First-principles data

When orthorhombic Zn2AuCdY4 (Pmm2, no. 25) (superlattice, 1/1 stacking) is calculated with r2SCAN, the average nearest-neighbor distance around Cd (CN = 8) is 3.167 angstrom. We ran PBEsol on rock-salt ZnS (Fm-3m) and found that its density of states within about 0.4 eV of the Fermi energy is 0.266 states/eV per atom. When ZrV2C (Cmcm) is calculated with revTPSS (remark: doubtful: it includes the strain energy of another functional's geometry), the formation energy is -0.41 eV atom⁻¹. We ran r2SCAN on monoclinic GaZnLiRh (Pm, no. 6) (superlattice, 1/1 stacking) and found that its average nearest-neighbor distance around Zn (CN = 11) is 2.674 angstrom and its average nearest-neighbor distance around Li (CN = 11) is 2.681 angstrom. When tetragonal AlFe2Ti (P4/mmm, no. 123) is calculated with r2SCAN, the V/N is 12.2 Å³ per atom. We ran r2SCAN on Y2SnGe (Amm2) (1 + 1 superlattice) and found that its average nearest-neighbor distance around Sn (CN = 9) is 3.079 angstrom. We ran MACE-MPA-0 (machine-learned potential) on tetragonal GaInCo4Nb4 (P4/m, no. 83) (superlattice, 1/1 stacking) and found that its Voigt–Reuss–Hill shear modulus is 62.14 GPa, its Young's modulus (Voigt–Reuss–Hill average) is 167.8 GPa, its ω_max(Γ) of the simulation cell is 272.1 cm-1, its Poisson's ratio from the Hill-averaged bulk and shear moduli is 0.350, its longitudinal wave speed cL in a polycrystal is 5.545 km s⁻¹ and its aggregate shear-wave velocity VS is 2.661 km s⁻¹. We ran MS-PBEl on hexagonal ScLuSe2 (P-6m2, no. 187) (superlattice, 2/2 stacking) (remark: doubtful: it includes the strain energy of another functional's geometry) and found that its formation energy is -1.59 eV atom⁻¹. Measurements on PdSc (Pm-3m) find a formation enthalpy of -179 kJ/mol. When CsCl-type PdSc is calculated with SevenNet-l3i5 (machine-learned potential), the formation energy is -0.90 eV atom⁻¹. When HfTiBr6 (P-31m) is calculated with EV93 (remark: doubtful: the k-mesh, or the interpolation on it, may be too coarse), the spin polarisation near the Fermi level is 61.81 % and the maximum atom-resolved spin moment is 0.563 μB. As measured, Zr2Si (I4/mcm) has a formation enthalpy of -209.2 kJ/mol. When Zr2Si (P4/nmm) is calculated with HSE06, the formation energy is -0.73 eV atom⁻¹. When tetragonal ZnMgC (P4/nmm, no. 129) (superlattice, 3/3 stacking) is calculated with HSE06, the median photon energy of the optical transitions is 5.415 eV. We ran r2SCAN on trigonal SnZn3Co2MgSi (P3m1, no. 156) (superlattice, 1/1 stacking) and found that its density is 6.793 g/cm³, its mean distance to the closest neighbouring atom is 2.482 angstrom, its lattice parameter a is 4.104 angstrom, its cell length c is 8.128 angstrom, its average nearest-neighbor distance around Si (CN = 3) is 2.371 angstrom and its average nearest-neighbor distance around Sn (CN = 3) is 2.374 angstrom. When rhombohedral Pd3CoFe (R3m, no. 160) is calculated with SevenNet-l3i5 (machine-learned potential), the C44 is 55.66 GPa, the ω_max(Γ) of the simulation cell is 433.8 cm-1, the Poisson's ratio from the Hill-averaged bulk and shear moduli is 0.312, the longitudinal wave speed cL in a polycrystal is 5.010 km s⁻¹, the aggregate shear-wave velocity VS is 2.618 km s⁻¹ and the elastic-constant Debye temperature TD is 360.4 K. We ran PBEsol on tetragonal TiWTa2 (P4/mmm, no. 123) and found that its elastic-constant Debye temperature TD is 233.1 K. We ran PBEsol on zinc-blende BiGa and found that its density of states within about 0.4 eV of the Fermi energy is 0.129 states/eV per atom. When trigonal Ni4PdFe (P-3m1, no. 164) (superlattice, 1/1 stacking) is calculated with PBEsol, the magnetization M is 0.90 μ_B/atom. We ran MS2 on orthorhombic HgMgCd4Se4Te2 (Pmm2, no. 25) (superlattice, 1/1 stacking) and found that its hole conductivity effective mass (directional harmonic mean) is 0.259 m0. We ran HSE06 on monoclinic Bi2Zn2CaBaH2 (Pm, no. 6) (superlattice, 1/1 stacking) and found that its average nearest-neighbor distance around Ba (CN = 3) is 2.762 angstrom and its average nearest-neighbor distance around Ca (CN = 3) is 2.530 angstrom. When tetragonal Ni2TiSiGe (P4/mmm, no. 123) (superlattice, 2/2 stacking) is calculated with r2SCAN, the density of states within about 0.4 eV of the Fermi energy is 0.696 states/eV per atom. When trigonal Ga2B2P3Sb (P3m1, no. 156) is calculated with LDA, the density of states within about 0.4 eV of the Fermi energy is 0.206 states/eV per atom. Measurements on MnSe2 (P-3m1) find a saturation moment per atom of 1.3 μB (monolayer, film, approximate, MBE-grown on GaSe-seeded GaAs). When 1T-MnSe2 (P-3m1) is calculated with HSEsol, the magnetization M is 1.00 μ_B/atom. We ran r2SCAN on TaW3 (Immm) and found that its density of states within about 0.4 eV of the Fermi energy is 0.383 states/eV per atom. When tetragonal Rh4ZrY3 (P4/mmm, no. 123) is calculated with optB88-vdW, the density of states within about 0.4 eV of the Fermi energy is 0.575 states/eV per atom. We ran PET-MAD-S 1.6 (machine-learned potential) on MoPt2-type Pt2V and found that its Voigt–Reuss–Hill shear modulus is 100.3 GPa, its Young's modulus (Voigt–Reuss–Hill average) is 261.1 GPa, its Poisson's ratio from the Hill-averaged bulk and shear moduli is 0.301, its longitudinal wave speed cL in a polycrystal is 4.565 km s⁻¹, its aggregate shear-wave velocity VS is 2.434 km s⁻¹ and its elastic-constant Debye temperature TD is 332.6 K. When a sheet of Sb2SSe2 (two layers, turned 180°, Se over Se) is calculated with optB88-vdW, the electron affinity (EA) is 5.11 eV. We ran r2SCAN on monoclinic Mn4TiTaB2 (C2/m, no. 12) (superlattice, 2/2 stacking) and found that its density of states within about 0.4 eV of the Fermi energy is 0.695 states/eV per atom, its spin polarisation near the Fermi level is 23.18 % and its maximum atom-resolved spin moment is 1.325 μB. When monoclinic NiPt2Hf3 (P21/m, no. 11) is calculated with r²SCAN+rVV10, the density of states within about 0.4 eV of the Fermi energy is 0.630 states/eV per atom. We ran HISS on orthorhombic SnAuBa (Pnma, no. 62) and found that its density of states within about 0.4 eV of the Fermi energy is 0.498 states/eV per atom. We ran r2SCAN on ZrV2Mn (P4/mmm) and found that its V/N is 14.8 Å³ per atom. When Nb2Fe (I4/mmm) is calculated with SevenNet-0 (machine-learned potential) (remark: doubtful: it relaxed to a cell whose proportions differ from the given one's by over 8%), the bulk elastic modulus is 214 GPa. We ran HSE06 on W2SiGe3 (Amm2) and found that its formation energy is -0.03 eV atom⁻¹.